First-principles data

| compound | space group | theory | result | experimental value |
|---|---|---|---|---|
| gadolinium copper iron oxide GdCu3Fe4O12 | Im-3 | r2SCAN+U | calculated smallest direct gap 0.98 eV | - |
| potassium sodium ruthenium oxide K3NaRu2O8 | P-3m1 | HSE06 hybrid DFT | calculated smallest direct gap 2.62 eV | - |
| wulfenite (MoO4Pb) | - | HSE06 hybrid DFT | calculated smallest direct gap 3.88 eV | - |
| anti-Ruddlesden-Popper Ba4Sb2O | I4/mmm | HSE06 hybrid DFT | calculated smallest direct gap 1.16 eV | - |
| AsCuO4Pb | P-1 | r2SCAN+U | calculated smallest direct gap 2.73 eV | - |
| CaC5H2O4N2·H2O | P2_1/c | HSE06 hybrid DFT | calculated smallest direct gap 3.90 eV | - |
| Ba2MgSi2O7 | P-421m | HSE06 hybrid DFT | calculated smallest direct gap 6.37 eV | - |
| ClNSi | Pca2_1 | HSE06 hybrid DFT | calculated smallest direct gap 7.00 eV | - |
| Cd3Mg2S4Te | P2_1 | HSE06 hybrid DFT | calculated smallest direct gap 2.74 eV | - |
| pyrite-type MgSe2 | Pa-3 | HSE06 hybrid DFT | calculated smallest direct gap 2.83 eV; calculated SOC-corrected band gap 2.62 eV | - |
| potassium aluminum hydride K3AlH6 | P2_1/c | HSE06 hybrid DFT | calculated smallest direct gap 4.09 eV | - |
| y-O7Si2Y2 | - | HSE06 hybrid DFT | calculated smallest direct gap 7.20 eV; calculated SOC-corrected band gap 7.09 eV; density ρ 4.06 g/cm³; decomposition energy (negative if stable) 11 meV/atom | O7Si2Y2 (phase not stated): density 4.06 g/cm³ |
| CdNa2O4Si | Pc | r2SCAN meta-GGA | calculated smallest direct gap 3.11 eV | - |
| BaOSeZn | Cmcm | r2SCANh | calculated smallest direct gap 3.06 eV; density ρ 5.92 g/cm³; decomposition energy (negative if stable) 35 meV/atom | - |
| Ag2CdSeSiTe3 | Cm | HSE06 hybrid DFT | calculated smallest direct gap 1.08 eV | - |
| copper titanium sulfide Cu4TiS4 | I-42m | HSE06 hybrid DFT | calculated smallest direct gap 2.74 eV | - |
| potassium sodium iron oxide KNa2FeO3 | Pnma | HSE06 hybrid DFT | calculated smallest direct gap 4.18 eV | - |
| copper aluminum tin selenide CuAlSnSe4 | I-4 | HSE06 hybrid DFT | calculated smallest direct gap 1.59 eV | - |
| Na2O7Sb4 | C2/c | HSE06 hybrid DFT | calculated smallest direct gap 4.25 eV | - |
| alpha-Bi2O3 | - | HSE06 hybrid DFT | calculated smallest direct gap 3.59 eV | Bi2O3 (β, tetragonal, P-421c): band gap 2.58 eV |
| Bi2O21S6 | P-1 | HSE06 hybrid DFT | calculated smallest direct gap 6.06 eV | - |
| chalcopyrite CdP2Sn | I-42d | HSE06 hybrid DFT | calculated smallest direct gap 1.20 eV | band gap 1.17 eV |
| cryolite-type Cl6Na3Sc | - | HSE06 hybrid DFT | calculated smallest direct gap 5.64 eV | - |
| In2SiTe | I-42d | HSE06 hybrid DFT | calculated smallest direct gap 1.02 eV | - |